Simulation summary

With MACE-MPA-0 (machine-learned potential), we obtain for O6 Pb2 Ru1 Sn1 (space group Pmm2) a V/N of 13.7 Å³ per atom.
With optB88-vdW, we obtain for CdI2-type MgI2 ((0001) in-plane biaxial strain of -0.8%) (remark: without LO-TO splitting) a highest-frequency Γ mode without LO–TO splitting of 268 cm⁻¹.
With r²SCAN, we obtain for Bi2 Fe1 O6 Ru1 (space group R3) (remark: doubtful: it includes the strain energy of another functional's geometry) an E_f of -1.26 eV per atom.
Calculations on Ag1 Ti3 (space group Pm-3m) ((001) in-plane biaxial strain of +2%) with EAM (force field) yield a V/N of 18.1 Å³ per atom. Experimentally, unstrained Ag1 Ti3 (P4/mmm) has a volume of 17.31 Å³/atom (diffraction).
With GGA-PBEsol, we obtain for layered perovskite K2NiF4 a crystal density of 3.437 g/cm3, a mean nearest-neighbour (NN) spacing of 2.169 Å, a unit-cell parameter a of 3.983 Å, a c lattice constant of 12.96 Å and a mean distance between the nickel site and the 6 closest atoms of 1.991 Å. Experimentally, K2NiF4 (I4/mmm) has a = 3.994, c = 13.04 Å (K2NiF4 type, 80 K).
With GGA-PBEsol, we obtain for N3 Ta2 V1 (space group P-62m) a mean density of states in a window of roughly ±0.2 eV centred on E_F of 0.207 states/eV per atom.
Calculations on HfZr3S8 (space group I-42m) (at 0.5 GPa) with r²SCAN yield a CBM effective mass of 0.32 m₀.
Calculations on Ca2 O6 V1 Zr1 (space group P4/mmm) with PET-OMat-S (machine-learned potential) yield a frequency of the lowest Γ-point optical mode (negative values denote imaginary frequencies) of -190.0 cm⁻¹.